Calculations on tetragonal CrCoPt2 intermetallic (space group #123) with r2SCAN+SOC yield an electronic DOS in a window of about ±0.2 eV centered on the Fermi energy of 1.167 states/eV per atom, a highest spin moment of any atom of 3.086 Bohr magnetons and a max. abs. orbital moment on a single atom of 0.076 Bohr magnetons.
With DFT (PBEsol), we obtain for AlPOTe2Se (space group P1) a volume per atom of 26 A^3/atom.
Calculations on ZnMg3S3Se (space group R3m) (+1% biaxial strain in the (11-20) plane) with DFT (PBEsol) yield a static dielectric constant of 8.
With DFT (r2SCAN), we obtain for orthorhombic CaSiPAs (space group #24) a volume per atom of 23 A^3/atom.
With DFT (r2SCAN), we obtain for trigonal BeZn3S4 (beryllium zinc sulfide) (space group #156) a formation energy per atom of -1.0 eV atom⁻¹.
With DFT (PBEsol), we obtain for tetragonal Sr3Ca2Bi2O2 (strontium calcium bismuth oxide) (space group #115) a formation energy per atom of -1.8 eV atom⁻¹.
Calculations on Ba2HfZrO6 (space group P4/mmm) (-2.4% biaxial strain in the (001) plane, other dimensions held) with hybrid DFT (HSE06) yield a theoretical band-gap energy of 4.9 eV.
Calculations on tetragonal BaCdIn3 intermetallic (space group #107) with DFT (PBEsol) (remark: without LO-TO splitting) yield an ω_max(Γ) of 158 cm⁻¹.
Calculations on Y2NBi (space group P4/nmm) (-1% biaxial strain in the (110) plane) with DFT (r2SCAN) (remark: without LO-TO splitting) yield an ω_max(Γ) of 512 cm⁻¹.
With hybrid DFT (HSE06), we obtain for tetragonal MgAg2SiO4 (space group #121) a theoretical smallest valence-to-conduction band gap at the same k-point of 2.573 eV and a hole conductivity effective mass (directional harmonic mean) of 2.335 m₀.
Calculations on Ti2WNi (space group P4/mmm) with DFT (r2SCAN) yield an in-plane ρ0 × λ (⊥ c) of 7.449 10⁻¹⁶ Ω m² and a ρλ product along [001] of 14.49 10⁻¹⁶ Ω m².
Calculations on trigonal LaYO3 (lanthanum yttrium oxide) (space group #156) (ε_biax = -2.25% in the (0001) plane) with PET-OMat-S (machine-learned potential) yield a total energy per atom referenced to zero strain of 12.27 meV atom⁻¹ and an avg. in-plane stress (+ = tension) of -5.859 GPa.
With hybrid DFT (HSE06), we obtain for Ca3NSb (space group P63/mmc) a theoretical smallest valence-to-conduction band gap at the same k-point of 1.526 eV.
Experimentally, TeO3 (VF3-type rhombohedral (phase I, beta-TeO3), R-3c) has a band gap of 3.25 eV (powder). Calculations on TeO3 (space group P6322) with hybrid DFT (HSE06) yield a theoretical band-gap energy of 1.8 eV.
Calculations on orthorhombic Cs2SI3ClBr2 (space group #42) with DFT (PBEsol) yield a formation energy per atom of -1.0 eV atom⁻¹.
With r2SCAN+D3(BJ)-ATM, we obtain for tetragonal AlZnBO4 (space group #82) a ⟨ε∞⟩ of 2.979, a mean long-wavelength refractive index of 1.726 and an extraordinary minus ordinary refractive index of -0.006.
Calculations on Ge3S2Se4 (space group P3m1) with r2SCAN+rVV10 yield an elastic modulus C44 of 9.19 GPa and an isotropic Poisson ratio (VRH) of 0.260.
Calculations on Ba2Mg2P2O (space group I4/mmm) with hybrid DFT (HSE06) (remark: without LO-TO splitting) yield an ω_max(Γ) of 411 cm⁻¹.
Calculations on tetragonal Ru2LaSiAs (space group #107) with MS-PBEl yield an electronic DOS in a window of about ±0.2 eV centered on the Fermi energy of 0.424 states/eV per atom.
With HSE12s, we obtain for GeSb2Te4 (space group R3m) (-1% biaxial strain in the (0001) plane) a theoretical smallest valence-to-conduction band gap at the same k-point of 0.406 eV.
Measurements on Sb2S2Se (alloy, Pnma) find a band gap of 1.42 eV (film, optical transmission). With HSE06+D3, we obtain for rhombohedral Sb2S2Se (space group #166) (at a pressure of 1 GPa) a theoretical smallest valence-to-conduction band gap at the same k-point of 0.863 eV.
With PET-OMat-S (machine-learned potential), we obtain for Sc2AsS (space group P63/mmc) a bulk elastic modulus of 90 GPa.
With PET-OMat-S (machine-learned potential), we obtain for tetragonal IrRh intermetallic (space group #123) a volume per atom of 14 A^3/atom.
With r2SCAN+SOC, we obtain for cubic WAl intermetallic (space group #227) an electronic DOS in a window of about ±0.2 eV centered on the Fermi energy of 0.188 states/eV per atom.
Calculations on tetragonal FePtNi2 intermetallic (space group #123) with DFT-LDA yield a theoretical band-gap energy of 0.0 eV.
With PET-OMat-S (machine-learned potential), we obtain for orthorhombic Er4PSb3 (space group #65) a G_Hill of 37.32 GPa, an E_VRH of 94.12 GPa, an isotropic Poisson ratio (VRH) of 0.261, a longitudinal sound speed in the polycrystalline material of 3.771 km s⁻¹, a transverse wave speed cT in a polycrystalline solid of 2.145 km s⁻¹ and a Debye temperature from elastic constants of 235.9 K.
With PBEsol+D3(BJ), we obtain for B8 BaO a volume per atom of 20 A^3/atom.
With hybrid DFT (HSE06), we obtain for tetragonal LiRb2TeH (space group #123) a calculated density of 3.354 g cm⁻³, a mean nearest-neighbor separation of 2.822 Å, a cell length a of 5.630 Å, a lattice parameter c of 4.787 Å and an avg. NN distance at the Li site (2 neighbors) of 2.393 Å.
Calculations on rhombohedral CdRhF6 (cadmium rhodium fluoride) (space group #148) (constrained to the HgRhF6 lattice) with PET-OMat-S (machine-learned potential) (remark: without LO-TO splitting) yield an ω_max(Γ) of 565 cm⁻¹.
With DFT (PBEsol), we obtain for rhombohedral Y2Ge (yttrium germanide) (space group #166) (remark: without LO-TO splitting) an ω_max(Γ) of 180 cm⁻¹.
Experiment gives Mg2SnO4 (alloy, Fd-3m) at ambient pressure a static permittivity of 7.6 (microwave cavity). Calculations on Mg2SnO4 (space group Cmc21) (at 5 GPa) with DFT (PBEsol) yield a static dielectric constant of 15.
Calculations on cubic AlTaO4 (aluminum tantalum oxide) (space group #216) with DFT (r2SCAN) yield a wavenumber of the lowest-lying optical phonon at the Brillouin zone centre (negative if imaginary) of 48.86 cm⁻¹, a ⟨ε∞⟩ of 2.142, a mean long-wavelength refractive index of 1.464 and an extraordinary minus ordinary refractive index of 0.000.